First-principles data

compound, space group, case, method, remark, result, observed
orthorhombic tridymite (silica), "C2221, no. 20", +0.75% strain applied along the [100] axis, PET-MAD-S 1.6 (machine-learned potential), -, "energy relative to the unstrained cell 0.135 meV/atom; uniaxial stress, positive in tension 0.294 GPa", -
Ba2InSbO6, "P4/mmm, no. 123", -, PBEsol, without LO-TO splitting, top optical phonon 678 cm-1, -
Nb4TiN5, "I4/mmm, no. 139", (100) plane strained biaxially by +0.5%, SevenNet-l3i5 (machine-learned potential), -, "energy relative to the unstrained cell 0.503 meV/atom; mean in-plane stress, positive in tension 1.513 GPa", -
BaSrTa2O6, Amm2, +1.6% uniaxial strain along [100], PBEsol, -, "energy relative to the unstrained cell 2.532 meV/atom; uniaxial stress, positive in tension 4.042 GPa", -
WMo2VS8, "P3m1, no. 156", "biaxially strained by +3% in the (0001) plane, cell otherwise fixed", PBE+D3(BJ), -, "density of states within about 0.4 eV of the Fermi level 0.153 states/eV per atom; spin polarisation near the Fermi level -28.44 %; largest spin moment on one atom 0.765 μB; energy relative to the unstrained cell 24.89 meV/atom; mean in-plane stress, positive in tension 7.482 GPa", -
β-FeB, Pnma, no spin, AM05, -, volume 7.6 Å³/atom, "FeB (Pnma): volume = 8.23 Å³/atom (300 K, diffraction)"
In2Ga2Al3P7, "I-4m2, no. 119", -, PBE0, -, calculated smallest direct gap 2.965 eV, -
AgGaTe2, P4/mmm, at 1 GPa, PET-OMat-S (machine-learned potential), -, volume 24.8 Å³/atom, AgGaTe2 (I-42d) at ambient pressure: volume = 29.51 Å³/atom (diffraction)
Na3BaLuSe4, P-43m, -, PET-MAD-S 1.6 (machine-learned potential), -, volume 33.0 Å³/atom, -
SnGeP2, "I-42d, no. 122", -, PET-OMAD-S (machine-learned potential), -, energy of formation 0.13 eV/atom, -
PbGe7, P3m1, +3.6% uniaxial strain along [1-100], PBE, doubtful, energy relative to the unstrained cell 8.501 meV/atom, -
SbTe, Fm-3m, on the lattice of BiTe, revTPSS, doubtful, density of states within about 0.2 eV of the Fermi level 0.826 states/eV per atom; mean Fermi velocity 11.51 10⁵ m/s, -